Computed values

Compound	Symmetry	System	Theory	Remark	Result	measured
cubic Ag₃SO₄F	P-43m, no. 215	uniaxial [110] strain of -3%	r²SCAN+D4	-	energy relative to the unstrained cell 0.996 meV/atom; uniaxial stress, positive in tension -0.821 GPa	-
orthorhombic ordered Hf₀.₅Zr₀.₅O₂	Pmn2₁, no. 31	uniaxial [100] strain of +3%	HSE06+BSE	-	refractive index at 589 nm with excitons 2.417	-
rhombohedral Pb₃ZnS₂Se₂	R3m, no. 160	-	LDA	-	volume 24 Å³ per atom	-
tetragonal MgNi₂Al	P4/mmm, no. 123	-	r²SCAN	-	phonon-limited resistivity at 300 K 7 μΩ cm	-
monoclinic NaInZrSe₃	P2₁/m, no. 11	-	PBEsol	-	volume 24 Å³ per atom	-
KHS	P21/m	-	GW (G0W0 from r²SCAN)	-	theoretical band gap 5.9 eV	-
hexagonal CaCuSb	P6₃/mmc, no. 194	-	AM05	-	formation energy -0.6 eV per atom	-
half-Heusler TiPtGe	F-43m	-1% uniaxial strain along [111]	revPBE0	-	theoretical smallest direct gap 3.241 eV	-
monoclinic Pb₂SiGe₂	Cm, no. 8	-	PET-OMat-S (machine-learned potential)	without LO-TO splitting	highest zone-center phonon 338 cm⁻¹	-
KInGe	P-6m2	-	HSE06	-	density of states within about 0.2 eV of the Fermi level 0.030 states/eV per atom	-
monoclinic scandium orthovanadate (ScVO₄)	P2/c, no. 13	under 12 GPa	r²SCAN	-	theoretical band gap 2.2 eV	ScVO4 (I41/amd) at ambient pressure: optical gap = 3.49 eV (77 K, lowest band of the luminescence excitation spectrum)
rock-salt calcium monotelluride	-	under biaxial strain of -2.4% in the (001) plane	PBEsol+D3(BJ)	-	volume 28 Å³ per atom	unstrained CaTe (Fm-3m): volume = 31.93 Å³/atom (diffraction)
AlSc2Zr	P4/mmm	-	PET-MAD-S 1.6 (machine-learned potential)	-	bulk modulus 71 GPa	-
trigonal HfZrPtSe₆	P3m1, no. 156	under biaxial strain of -1% in the (0001) plane	r²SCAN+rVV10	without LO-TO splitting	highest zone-center phonon 273 cm⁻¹	-
tetragonal ordered Hf₀.₅Ti₁.₅Ge	I4mm, no. 107	-	vdW-DF3-opt2	-	volume 17 Å³ per atom	-
rhombohedral MgCrBr₆	R-3, no. 148	-	HSE06	-	elastic constant C44 -6.11 GPa; largest spin moment on one atom 3.010 μB	-